Crystal & Space group & Case & observed & Theory & Result \\
\hline
YSc3O6 & P21/m & - & - & r²SCAN & V/N 11.5 Å3/atom \\
Ba2O(OH)2 & R-3m & - & - & r²SCAN & rigidity modulus 9 GPa; Young's modulus 24 GPa \\
tetragonal ZnGaAlTe4 & I-4 & - & - & r²SCAN & rigidity modulus 22 GPa; Young's modulus 54 GPa \\
L12 Mn3Sb & Pm-3m & (111) surface & - & r²SCAN & vacuum work function 4.03 eV \\
trigonal CaY6Si2S14 & P3 & - & - & r²SCAN & magnetic moment 0.00 Bohr magnetons per atom \\
tetragonal ordered Mg0.4Cd0.6Te0.2S0.8 & I-4m2 & - & - & a photovoltaic cell's simulation (drift-diffusion, with HSE06's gap and AMSET on r²SCAN's bands) & PCE under the lamp 22.7 %; fill factor under lamp illumination 75 %; short-circuit current per unit incident power under lamp illumination 423 mA/W; open-circuit voltage under lamp illumination 0.72 V \\
LiFe8O12 & P1 & - & - & r²SCAN+U & rigidity modulus 71 GPa; Young's modulus 187 GPa \\
triclinic MnFe4Ga & P-1 & (10-1) surface & - & r²SCAN & surface formation energy 1.92 J/m^2 \\
tetragonal Na2MgGeTe4 & I-4 & - & - & HSE06 & computed band gap 1.85 eV \\
tetragonal KPN2 & I-42d & - & - & r²SCAN & bulk modulus 151 GPa \\
orthorhombic CdVO3 & Pnma & start: r²SCAN & - & DFT (r²SCAN) & r2SCAN mean-field band gap underlying one-shot GW 0.93 eV \\
α-quartz GeO2 & P3121 & - & band gap = 6.6 eV (hexagonal, quartz type) & HSE06 & computed smallest direct band-gap energy E_g,dir 5.53 eV \\
Ca6N3I2F & P-3m1 & - & - & r²SCAN & formation energy -1.65 eV atom⁻¹ \\
zircon GdVO4 & - & (310) surface & - & r²SCAN & surface formation energy 0.77 J/m^2 \\
orthorhombic HfGaGe & Cmcm & - & - & r²SCAN & magnetic moment 0.00 Bohr magnetons per atom \\
trigonal Cs3Sb2Br9 & P-3m1 & - & volume = 37.80 Å³/atom (diffraction) & r²SCAN+rVV10 & V/N 36.6 Å3/atom \\